How well do first-principles methods describe Nb3Cl7 (Cmce)?

Density: calculated: DFT-r2SCAN 3.68 g/cm³; r²SCAN+rVV10 3.84 g/cm³ | expt.: 3.78 g/cm³
Volume: calculated: DFT-r2SCAN 23.75 Å³/atom; r²SCAN+rVV10 22.78 Å³/atom | expt.: 22.77 Å³/atom (diffraction)